According to LDA, Br substituting for S in Mg6O4SeS (P-3m1) (1 in 4) has an average DOS within approximately ±0.4 eV of the Fermi level of 0.053 states/eV per atom.

At the PBEsol level, Ge2IrPt (100) (Pmn2_1) (9.1 Å thick film) shows a workfunction of 4.90 eV.

According to PW91, C54 titanium digermanide (Fddd) (remark: doubtful: it includes the strain energy of another functional's geometry) has an E_f of -0.41 eV per atom.

According to PBE, As2S6TiTl2 (10-10) (P-3) (11.4 Å thick film) has a VBM depth below vacuum of 4.93 eV.

At the PBEsol level, a neutral niobium vacancy in CNNbV (P3m1) ((0001) biaxial strain ε = -1.5%, 36-atom cell, relative to the pure elements) shows an energy of formation of 3.36 eV.

At the LDA level, a neutral I interstitial in TlI (I4/mmm) (under +1% of biaxial strain in the (001) plane, 32-atom cell) shows a calculated widest band gap in the vicinity of the Fermi level of 1.943 eV and a calculated energy separation between the highest filled and lowest empty states of 0.000 eV. In the lab, undoped TlI (Cmcm) shows a band gap of 2.87 eV (single crystal, 2 K, polarised reflectance).

According to r2SCAN, a neutral native bismuth interstitial in sodium hexafluorobismuthate (Fm-3m) (cell size N_atoms = 32) (remark: doubtful) has a net spin magnetisation per cell of 0.249 Bohr magnetons and a maximum spin magnetic moment on a single atom of 0.015 Bohr magnetons.

At the PBEsol level, the (110) surface of zinc-blende HgSe (F-43m) (8.8 Å film) shows a surface energy per unit area of 0.19 J/m².

According to r2SCAN, MnP-type iridium monosilicide (100) (Pnma) (11.1 Å thick film) has a calculated band-gap energy of 0.00 eV.

According to PBEsol, a neutral sulfur-on-cobalt antisite defect in spinel Co2S4Zn (cell size N_atoms = 28) (remark: doubtful) has a net spin magnetisation per cell of 0.001 Bohr magnetons and a maximum spin magnetic moment on a single atom of 0.001 Bohr magnetons.

According to PBE, beta-WB (Cmcm) has an average DOS within approximately ±0.2 eV of the Fermi level of 0.410 states/eV per atom and a ⟨v_F⟩ of 6.559 10⁵ m/s.

At the PW91 level, AlAs5GaIn4P (Cm) (remark: doubtful: it includes the strain energy of another functional's geometry) shows an E_f of -0.30 eV per atom.

According to PBE, substitutional vanadium on the tin site in cubic barium tin oxide (substituted fraction x = 1/8) has a unit-cell edge length a of 4.156 Å, a mean dopant-site bond length (CN = 6) of 1.996 Å and a per-atom volume change ΔV/V_0 of -1.600 %.

At the r2SCAN level, the (001) surface of CoNi2Si6 (Immm) (22.9 Å film) (remark: doubtful: it includes the strain energy of another functional's geometry) shows a surface energy per unit area of 1.54 J/m².

According to LDA, scandium mononitride (Fm-3m) has an average DOS within approximately ±0.4 eV of the Fermi level of 0.043 states/eV per atom.

According to r2SCAN+rVV10, Sc4Te2VZr2 (Amm2) (remark: doubtful: it includes the strain energy of another functional's geometry) has an E_f of -0.62 eV per atom.

At the PBE+D3(BJ) level, a 2D slab of PtS4Sn (P2/m) (2-layer slab) shows a calculated minimum direct band gap of 1.418 eV.

According to PBEsol, N4Nb3Ta (100) (Imm2) (7.4 Å thick film) has a workfunction of 4.05 eV.

At the PBEsol level, the (11-20) surface of InGaNSb (P3m1) (7.8 Å film) shows an average nearest-neighbor distance of 2.132 Å, a film thickness t from the outermost nuclear positions of 7.335 Å and a shortest interatomic distance d_min of 1.848 Å.

At the PBEsol level, a neutral phosphorus-on-aluminum antisite defect in AlGaP2 (P3m1) (36-atom supercell, referenced to the pure elements) shows an energy of formation of 2.76 eV.

According to r2SCAN, As2In3P (Pmm2) has an E_f of -0.38 eV per atom.

At the LDA level, the (100) surface of epsilon-Cu3Sn (Pmmn) (8.5 Å film) (remark: doubtful: it includes the strain energy of another functional's geometry) shows a surface energy per unit area of 1.26 J/m².

According to r2SCAN+rVV10, a 2D slab of Hf2SSeTe2 (Cm) (2-layer slab) (remark: doubtful) has an average DOS within approximately ±0.2 eV of the Fermi level of 0.115 states/eV per atom.

According to LDA, a slab model of the (10-10) surface of zirconium mononitride (around 8 angstroms thick, outermost zirconium swapped out for hafnium) has an average DOS within approximately ±0.2 eV of the Fermi level of 0.380 states/eV per atom.

At the PBE+D3(BJ) level, a sheet of HfTaS2Se2 (P2/m) (2 layers) shows a workfunction of 4.96 eV.

According to PBE, merenskyite (palladium ditelluride) has an average DOS within approximately ±0.4 eV of the Fermi level of 0.422 states/eV per atom.

At the r2SCAN+D3(BJ)-ATM level, substitutional aluminum on the silicon site in MoSiTi (Ima2) (substituted fraction x = 1/8) (remark: doubtful: it includes the strain energy of another functional's geometry) shows a ΔE_sub of 1.33 eV.

At the PBEsol level, lithium gallium sulfide (10-10) (P-3m1) (9.2 Å thick film) shows a surface energy per unit area of 0.52 J/m².

According to PBE, substitutional indium on the silicon site (6-fold site) in Ge2N4Si (R3m) (substituted fraction x = 1/4) (remark: doubtful: the moment doesn't fit the electron count, so bands are partly filled on this k-mesh) has a net spin magnetisation per cell of 0.553 Bohr magnetons and a maximum spin magnetic moment on a single atom of 0.032 Bohr magnetons.

According to r2SCAN+rVV10, a neutral hafnium vacancy (site 3 of 3) in C4Hf2NbTa (C2/m) (cell size N_atoms = 32) has an average DOS within approximately ±0.4 eV of the Fermi level of 0.209 states/eV per atom.

According to PBEsol, cadmium telluride (110) (11.5 Å thick film) has a surface energy per unit area of 0.28 J/m².

At the r2SCAN+D3(BJ) level, c-boron phosphide (110) (9.6 Å thick film) shows a calculated band-gap energy of 0.75 eV. Experimentally, bulk BP (zinc blende, F-43m) has a band gap of 2.0 eV.